DFT results

Formula & Symmetry & Case & Theory & Volume [Å³ per atom] & measured \\
\hline
CsSbSe$_2$ & P2$_1$/c, No. 14 & - & DFT (r2SCAN) & 36.9 & volume 35.65 Å³/atom (diffraction) \\
3R-tantalum disulphide & - & - & vdW-DF3-opt2 & 19.2 & TaS2 (Fmm2): volume 35.06 Å³/atom (diffraction) \\
ordered Ge$_{0.5}$Si$_{0.5}$O$_2$ & P3$_1$21, No. 152 & - & DFT (r2SCAN) & 13.1 & - \\
Ba$_7$MgSn$_{12}$O$_{32}$ & Cm, No. 8 & spin-unpolarized & r²SCANh & 16.1 & - \\